Computed values

Ta3BeB5 (Amm2), (111) surface / r²SCAN / surface energy σ 2.37 J/m²
La$_{2}$NS (R$\bar{3}$m) / r²SCAN / V/N 21.8 Å^3/atom
fluorite-type magnesium difluoride / r²SCAN / crystal density 3.47 g/cm^3 / energy above the lowest-energy combination of other phases 155 meV per atom / cohesive energy (E$_{coh}$) 4.84 eV atom⁻¹; vs experimental value: MgF2 (P42/mnm): cohesive energy = 363.7 kcal/mol (298 K); MgF2 (sellaite, P42/mnm): density = 3.148 g/cm³ (artificial material)
CuHgBe$_{2}$GaTe$_{5}$ (C222$_{1}$) / HSE / computed minimum vertical gap between the valence and conduction bands 1.44 eV / computed electronic band gap E$_{g}$ with SOC included 1.19 eV
RbKHg$_{2}$F$_{6}$ (Pmc2$_{1}$) / r²SCAN / electronic contribution to the dielectric constant from r2SCAN 2.75
Sr$_{10}$Ca$_{2}$Ga$_{4}$Al$_{10}$O$_{32}$Te (I$\bar{4}$), (1 0 0)-oriented surface / r²SCAN (remark: perhaps lowered by a distortion) / surface energy σ 1.26 J/m²
IrCu$_{3}$ (P4/nmm) / r²SCAN / crystal density 12.98 g/cm^3 / energy above the lowest-energy combination of other phases 36 meV per atom / cohesive energy (E$_{coh}$) 4.67 eV atom⁻¹ / D(E$_{F}$) 0.38 per eV per atom
germanium monotelluride (GeTe) (P6$_{3}$mc) / r2SCAN+rVV10 / net magnetic moment μ 0.00 μB per atom
CuHgBeAlTe$_{4}$ (Pc) / HSE06 with spin-orbit coupling / computed electronic band gap 1.58 eV
Sr$_{2}$IrO$_{3}$ (Immm) / r²SCAN / V/N 15.1 Å^3/atom
Li$_{3}$Co$_{3}$TaO$_{7}$ (R3) / HSE / formation enthalpy -2.08 eV atom⁻¹
Pd$_{5}$Tl$_{3}$ (Pmma), (0 0 1)-oriented surface / r²SCAN / surface energy σ 0.98 J/m²
Cu$_{29}$S$_{4}$ (P4mm) / r2SCAN+rVV10, with faces that a learned potential relaxed and DFT didn't / formation energy of a 5 nm nanoparticle from MLIP-relaxed slabs (no DFT relaxation) 0.055 eV atom⁻¹
LuMg$_{2}$Ni (Cmcm) / r²SCAN / net magnetic moment μ 0.00 μB per atom
PaTe$_{2}$ (P$\bar{3}$m1) / r2SCAN+rVV10 / V/N 37.5 Å^3/atom
Hf2Ti (P63/mmc) / r²SCAN / V/N 20.5 Å^3/atom
KCa$_{2}$Au$_{4}$ (I4/mmm), (1 1 0)-oriented surface / GGA-PBEsol / surface energy σ 0.51 J/m²
IrPt$_{8}$Zn$_{2}$Al (P4/mmm), (1 1 3)-oriented surface / r²SCAN (remark: on (113), O next to Al, H to Pt) / r2SCAN activation energy for dissociation of adsorbed H$_{2}$O 0.53 eV / r2SCAN TS energy for H$_{2}$O dissociation relative to the gas-phase molecule and clean surface -0.03 eV
TlAgCd$_{2}$As$_{2}$S$_{6}$ (I$\bar{4}$2m) / r2SCAN+rVV10 / crystal density 5.03 g/cm^3 / cohesive energy (E$_{coh}$) 3.15 eV atom⁻¹
CaMg$_{7}$Si$_{8}$As$_{16}$ (P1) / r²SCAN / V/N 23.9 Å^3/atom
MgZn$_{4}$O$_{5}$ (P2$_{1}$) / HSE / computed minimum vertical gap between the valence and conduction bands 3.08 eV; vs experimental value: Zn0.8Mg0.2O (alloy, Fm-3m): smallest direct gap = 4.73 eV (film, abstract says band gap)
Mg$_{2}$Hf$_{3}$ (P$\bar{3}$m1) / GGA-PBEsol / crystal density 8.86 g/cm^3 / D(E$_{F}$) 0.97 per eV per atom
Zn$_{3}$Al$_{4}$O$_{9}$ (C2/c) / HSE / V/N 9.2 Å^3/atom
SrSi2O2 (P-3m1) / r²SCAN / formation enthalpy -2.11 eV atom⁻¹
LaNb7O12 (P21/c) / r²SCAN / shear elastic modulus 96 GPa / Young's modulus of elasticity 244 GPa
Zr2Cu2GeSi (P21/m) / r²SCAN / V/N 15.8 Å^3/atom
FeGaSiO$_{5}$ (Pnma) / r²SCAN / net magnetic moment μ 0.00 μB per atom
Y$_{3}$O$_{4}$F (C2/m) / r²SCAN / shear elastic modulus 62 GPa / Young's modulus of elasticity 160 GPa
LuSI (Pmmn) / HSE / formation enthalpy -1.97 eV atom⁻¹
Th3ZrTiN5 (Cm) / GGA-PBEsol / computed electronic band gap 0.00 eV
Ba$_{3}$Fe$_{2}$Ta$_{6}$O$_{21}$ (C2/c) / r2SCAN+U / formation enthalpy -3.10 eV atom⁻¹
Ca$_{3}$Co$_{4}$Si$_{4}$ (I$\bar{4}$3m) / r²SCAN / shear elastic modulus 62 GPa / Young's modulus of elasticity 158 GPa